Calculated properties

WC predicts that Ta2CrAg [P4/mmm] has a density of states within about 0.2 eV of the Fermi level of 0.887 states/eV per atom and a mean Fermi velocity of 2.832 10⁵ m/s.

TM gives Fe2 Ir3 [C2/m, no. 12] (parallel spins) a net moment of 1.06 μB per atom.

rVV10 gives thiourea (CH4N2S) [P21/c, no. 14] (under 2 GPa) a volume of 10.5 Å³ per atom. When CH4N2S (P21/c) at ambient pressure is measured, the volume is 11.88 Å³/atom (diffraction).

PET-OMat-S+D3(BJ) (machine-learned potential) gives Hf1 S1 Se5 Sn2 [P3m1, no. 156] (-1.5% [1-100] uniaxial strain) a volume of 24.7 Å³ per atom.